cubic RbCs₂AsF₆ [#225] by HSE12s+SOC → calculated minimum direct band gap 5.973 eV
orthorhombic ordered Sn₀.₁₂₅Si₀.₈₇₅ [#25] by DFT-LDA → calculated minimum direct band gap 0.281 eV
monoclinic ordered Ba₀.₅Sr₀.₅LuSe₃ [#8], on the lattice of BaSrSc2Se6 by HSE12+SOC → calculated minimum direct band gap 3.147 eV
tetragonal lithium zinc phosphate [#82], +0.5% uniaxial strain along [100] by optB88-vdW+U → calculated minimum direct band gap 5.549 eV
tetragonal ordered K₀.₅Cs₀.₅MgP [#99] by HSE06 hybrid DFT → calculated minimum direct band gap 2.196 eV
rhombohedral CdCa₂SeO₆ [#148] by B3LYP → calculated minimum direct band gap 3.719 eV
monoclinic HfIn₄O₈ [#12] by HSE06 hybrid DFT → calculated minimum direct band gap 3.270 eV, G_VRH 48.46 GPa, Hill-averaged Young's modulus 129.6 GPa, Poisson's ratio (Hill) 0.337, longitudinal sound velocity vl (polycrystalline) 5.434 km/s, vt (polycrystal) 2.692 km/s
monoclinic tantalum pentoxide [#12], at 12 GPa by B1WC → calculated minimum direct band gap 3.488 eV; vs experimental value: Ta2O5 (Amm2) at ambient pressure: band gap = 4.0 eV (powder, diffuse reflectance)